First-principles data

We ran hybrid DFT (HSE06) on Be(OH)2 (P212121) and found that its calculated direct gap E$_g$^dir is 7.23 eV.
Experiment gives B2O3 (phase not stated) a mean surface energy of 0.096 J/m² (solid). When a cubic B$_2$O$_3$(100) slab (I2$_1$3, cubic) is calculated with DFT (r2SCAN), the E$_{surf}$ is 0.58 J/m^2.
When Ruddlesden–Popper Sr$_4$V$_3$O$_{10}$ is calculated with DFT (r2SCAN), the calculated density is 5.37 g cm⁻³, the ΔE vs. competing phases is 0 meV atom⁻¹ and the E$_{coh}$ is 5.96 eV/atom.
When rhombohedral Be$_2$GaF$_7$ (R$\bar{3}$, rhombohedral) (temperature: 300, grain: 20, mass of: Ga, mass: 27.0) is calculated with Boltzmann equation in r2SCAN, with Ga's mass set to 27, the orientation-averaged phonon thermal conductivity at 300 K from the Boltzmann transport equation using r²SCAN and a modified mass for one element is 5.08 W/mK, the lattice thermal conductivity along the most conductive direction at 300 K (BTE, r2SCAN, atomic mass of one element changed) is 5.20 W/mK, the lowest directional κ$_L$ at 300 K (r2SCAN, phonon BTE, mass of one element altered) is 4.84 W/mK, the κ$_{lat}$ anisotropy ratio (max/min) at 300 K from the r2SCAN phonon BTE with mass substitution on a single element is 1.07, the mean phonon thermal conductivity of the isotopically pure crystal at 300 K from the Boltzmann transport equation in r2SCAN, with the mass of one element altered is 5.08 W/mK and the mean phonon Γ/ω at 300 K (r2SCAN BTE, atomic mass of one species altered) is 2.52 %.
When monoclinic Cd$_2$NiMnO$_4$ (P2/c, monoclinic) is calculated with r2SCAN+U, the largest atom-resolved magnetic moment is 4.25 μ_B, the saturation magnetisation μ_0M_s is 0.00 T and the energetic preference for ferromagnetism over the lowest-lying alternative ordering is -12 meV per magnetic atom.
When orthorhombic Pt$_{10}$Zn$_7$Ga$_3$ (Pmm2, orthorhombic) is calculated with DFT (r2SCAN), the atomic volume is 14.3 Å³ per atom.
When FeF3 (R-3c) is measured, the bulk modulus is 12 GPa (powder, high-pressure energy-dispersive X-ray diffraction). When hexagonal FeF$_3$ (P6$_3$22, hexagonal) is calculated with r2SCAN+U, the bulk modulus K is 64 GPa.
We ran DFT-PBEsol on tetragonal Mg$_2$CuIn (P4/mmm, tetragonal) and found that its ΔH$_f$ is -0.08 eV/atom.